Simulation summary

[GGA-PBEsol] cubic Br₃CsPb [Pm3̄m]: me* = 0.19 m_e
[PET-OMat-S (machine-learned potential)] SnPbGe2Si16 [Pm], +4.5% biaxial strain in the (001) plane: strain energy per atom = 42.49 meV/atom, mean in-plane normal stress in the tension-positive convention = 6.252 GPa
[B3LYP] trigonal Al₂NP [P3m1], -4.5% biaxial strain in the (0001) plane, other dimensions held: calculated bandgap energy = 0.38 eV
[DFT-LDA] orthorhombic InN₂Sc [Pmn2₁], +1.6% uniaxial strain along [001]: orientationally averaged effective hole mass (harmonic average) = 1.028 m_e, strain energy per atom = 0.895 meV/atom, applied uniaxial stress (σ > 0 for tension) = 1.282 GPa
[GGA-PBE] hexagonal C₂HfSi [P6₃mc], on the lattice of TiSiC2: calculated bandgap energy = 0.94 eV
[GGA-PBE] Bi₂GaSbTe₆, sheet: orientationally averaged effective hole mass (harmonic average) = 0.468 m_e
[GGA-PBE] tetragonal AuCoV₂ [P4/mmm]: calculated bandgap energy = 0.00 eV
[GGA-PBEsol] cubic GaP: cell volume per atom = 20.6 Å^3/atom; vs experimental value: volume = 20.24 Å³/atom (diffraction)